Calculated properties

Calculations on Ba2CuTeO6 (space group I4/mmm) (+2% biaxial strain in the (110) plane) with DFT-PBEsol yield a lattice parameter a of 5.661 angstrom, a lattice parameter c of 8.487 angstrom, a D_calc of 6.865 g/cm³, a mean distance to the closest neighbouring atom of 2.127 angstrom, a distance from oxygen to the closest atom in its first coordination shell of 1.929 angstrom and a longest O bond length in the first coordination shell of 2.115 angstrom.
Calculations on In2Ga3PAs4 (space group R3m) with PET-MAD-S 1.6+D3(BJ) (machine-learned potential) yield an elastic stiffness c44 of 30.63 GPa, a polycrystalline Poisson's ratio ν (Hill average) of 0.269, an empirical-model Hv of 5.213 GPa, a longitudinal wave velocity of the polycrystalline aggregate of 4.543 km s⁻¹, a transverse elastic wave velocity in the polycrystal of 2.555 km s⁻¹ and a θD from elastic constants of 292.8 K.
Calculations on Ta3Mo (space group P4/mmm) (-2.25% biaxial strain in the (001) plane) with DFT (LDA) (remark: without LO-TO splitting) yield a highest phonon wavenumber at q = 0 (without LO–TO splitting) of 216 cm-1.
With DFT (LDA), we obtain for Hf3ZrO8 (space group P-1) (remark: doubtful: it includes the strain energy of another functional's geometry) a formation energy from the elements of -3.84 eV/atom.
With vdW-DF-C09, we obtain for NiBr2 (space group R-3m) (+1.6% biaxial strain in the (0001) plane) an average volume per atom of 22.8 Å³ per atom. Experiment gives unstrained NiBr2 (R-3m) a volume of 24.21 Å³/atom (diffraction).
With MACE-MPA-0 (machine-learned potential), we obtain for MnFeB2 (space group P21/m) (+1% biaxial strain in the (001) plane, other dimensions held) a ΔE vs. the undeformed cell of 2.802 meV atom⁻¹ and an average in-plane stress (tensile positive) of 5.641 GPa.
With DFT-PBEsol, we obtain for CdMnSe2 (space group R-3m) (-2.4% biaxial strain in the (0001) plane) a lattice parameter a of 3.770 angstrom, a lattice parameter c of 19.65 angstrom, a D_calc of 6.702 g/cm³, a mean distance to the closest neighbouring atom of 2.683 angstrom, a distance from cadmium to the closest atom in its first coordination shell of 2.812 angstrom and a longest Cd bond length in the first coordination shell of 2.812 angstrom.
Calculations on CsNaF2 (space group R-3m) (+1% biaxial strain in the (0001) plane) with DFT-PBE yield an εs of 13.0.
Calculations on Y3InN4 (space group R-3m) with SevenNet-0 (machine-learned potential) yield a bulk modulus B of 140 GPa.
With DFT-PBE, we obtain for Ni20Zn2GaB6 (space group Fm-3m) a magnetic moment per atom of 0.00 μB per atom.
Calculations on AgIn (space group P3m1) (+0.8% uniaxial strain along [0001]) with DFT (r2SCAN) (remark: doubtful) yield a density of states N(E) averaged over approximately EF ± 0.2 eV of 0.303 states/eV per atom.
With r²SCAN+D3(BJ), we obtain for Ta2WMoS8 (space group Pmm2) (-2% biaxial strain in the (010) plane) a longest S bond length in the first coordination shell of 2.446 angstrom and an out-of-plane strain normal to (010) of 0.477 %.